Computed values

| compound | space group | method | V/N [Å³/atom] | observed |
|---|---|---|---|---|
| AlPO$_4$ | P2$_1$, #4 | MACE-MPA-0 (machine-learned potential) | 16.4 | AlPO4 (P3121): volume = 12.86 Å³/atom (diffraction) |
| Zr$_6$NiTe$_2$ | P-62m, #189 | r²SCAN | 21.2 | - |